First-principles data

IrPt2Al3 (I4/mmm), neutral iridium-on-platinum antisite defect (next to 8 Al and 4 Ir), 24-atom cell
functional: OFR2
density of states within about 0.4 eV of the Fermi energy: 0.221 states/eV per atom

Pt2SSe3 (P3m1), Br substituting for Se (site 1 of 3), 8.33% Br
functional: LDA
density of states within about 0.4 eV of the Fermi energy: 0.311 states/eV per atom

MgHgZnTe3 (Cm), Bi substituting for Hg, 1 in 6
functional: WC
remark: doubtful: it includes the strain energy of another functional's geometry
substitutional energy: 1.50 eV

YSc3Ni4 (R-3m), (10-10) surface, 3.8 Å film
functional: HSE06
calculated bandgap: 0.00 eV

Ca2MgSbBi (Cmc21), neutral Sb vacancy, 30-atom cell, from the pure elements
functional: HSE06
remark: doubtful: it includes the strain energy of another functional's geometry
energy of formation: 3.78 eV

NiCu3 (R-3m)
functional: SevenNet-l3i5 (machine-learned potential)
bulk modulus B: 152 GPa

Ta2W3TiC6 (P4mm), substitutional nitrogen on the carbon site (next to 4 Ta and 2 W), 1 in 24
functional: PET-MAD-S 1.6 (machine-learned potential)
substitutional energy: -0.74 eV

Fe3O4 (I4_1/amd), substitutional rhenium on the iron site (6-fold site), 1 in 12
functional: PBEsol
remark: doubtful
density of states within about 0.4 eV of the Fermi energy: 0.773 states/eV per atom
DOS spin polarization near E_F: -55.53 %
net spin magnetic moment per cell: 46.91 Bohr magnetons
largest single-site spin moment (m_max): 3.757 Bohr magnetons

K2MnH6 (Fm-3m)
functional: r2SCAN+SOC
remark: doubtful
directionally averaged hole effective mass (harmonic mean): 2.469 mₑ

Mg2Cd3Se3Te2 (R3m)
functional: HSE06
cell volume per atom: 30.5 Å^3/atom

Cu2GeO3 (Cc), (010) slab, 5.3 Å film
functional: r2SCAN
electron affinity: 4.81 eV

Sc4AlN5 (I4/m), neutral nitrogen vacancy defect (next to 1 Al and 5 Sc), 30-atom cell
functional: SCAN
remark: doubtful
net spin magnetic moment per cell: 0.293 Bohr magnetons
largest single-site spin moment (m_max): 0.021 Bohr magnetons

TbNiAl2 (Cmcm), (001) slab, 3.4 Å film
functional: r2SCAN
magnetization M: 1.64 μB/atom

Sr3Cu2In4 (C2/m), (110) surface, 12.9 Å film
functional: AM05
remark: doubtful: the cells may differ in a second way, such as a distortion that only some of them made, so their differences needn't come from the stated change
electron work function: 2.64 eV

Ti2ZnN MAX phase, substitutional magnesium on the titanium site, 1 in 16
functional: r2SCAN
substitutional energy: 1.63 eV

tetragonal Fe2B (I4/mcm)
functional: HISS
density of states within about 0.4 eV of the Fermi energy: 0.243 states/eV per atom
DOS spin polarization near E_F: -2.32 %
largest single-site spin moment (m_max): 2.906 Bohr magnetons
experiment: ordered moment = 1.9 μB (tetragonal CuAl2-type, for Fe)

TiTe (Pnma), (110) slab, 9.7 Å film
functional: LDA
remark: doubtful: it includes the strain energy of another functional's geometry
γ_surf: 1.36 J/m²

Ca3Mg3In2Ga (P-62m), (10-10) slab, 6.9 Å film
functional: PBEsol
remark: doubtful
density of states within about 0.2 eV of the Fermi energy: 0.851 states/eV per atom

PtNi2 (Cmcm)
functional: r2SCAN+rVV10
magnetization M: 0.66 μB/atom

Cs4PtO4 (I4/m), (100) surface, 8.5 Å film
functional: HSE06
calculated E_g (direct): 1.177 eV

Y4Hf3O12 (P-1)
functional: SevenNet-l3i5+D3(BJ) (machine-learned potential)
Hill shear modulus: 78.48 GPa
Young's modulus E in the Hill approximation: 203.5 GPa
maximum zone-centre phonon frequency ω_max of the modelled cell: 720.4 cm⁻¹
Poisson's ratio (Voigt–Reuss–Hill average): 0.297
longitudinal sound speed in the polycrystalline material: 6.151 km/s
shear sound speed (polycrystalline): 3.307 km/s

SbAsTe3 (Pnma), two-dimensional (2D) nanosheet, 2 layers
functional: PBEsol+D3
electron affinity: 3.95 eV

Ba2ZnSn (P2_1/m), (010) slab, 7.2 Å film
functional: r2SCAN+SOC
remark: doubtful: it includes the strain energy of another functional's geometry
γ_surf: 0.56 J/m²

ScHfRuCo (P4mm)
functional: PBEsol
bulk modulus B: 163 GPa

Pt7Cu (Fm-3m), substitutional palladium on the platinum site (next to 12 Pt), 1 in 28
functional: HSE06
density of states within about 0.4 eV of the Fermi energy: 0.845 states/eV per atom

Mg4Pd3 (R-3), neutral magnesium vacancy defect (next to 2 Mg and 6 Pd), 28-atom cell, Pd-rich
functional: r2SCAN
energy of formation: -0.91 eV

Cd4Hg3Te7 (P1), neutral mercury vacancy defect (site 3 of 3), 28-atom cell, from the pure elements
functional: WC
energy of formation: 1.96 eV

V2MoIr (Fm-3m), substitutional zirconium on the vanadium site, 1 in 16
functional: PBEsol
substitutional energy: 0.23 eV

LiTiNO (Pmmn)
functional: HSE06
calculated widest band gap in the vicinity of the Fermi level: 2.235 eV
calculated HOMO-LUMO energy gap ΔE_HL: 2.235 eV

Ta4Co5 (I4/mmm), (100) slab, 4.0 Å film
functional: HSE06
remark: doubtful: it includes the strain energy of another functional's geometry
γ_surf: 1.90 J/m²

beta-InSe, substitutional molybdenum on the selenium site, 1 in 16
functional: BEEF-vdW
net spin magnetic moment per cell: 2 Bohr magnetons
largest single-site spin moment (m_max): 1.752 Bohr magnetons

Cs2MoF5 (P4/mmm), neutral F vacancy (6-fold site), 32-atom cell
functional: Hartree-Fock
calculated HOMO-LUMO energy gap ΔE_HL: 11.46 eV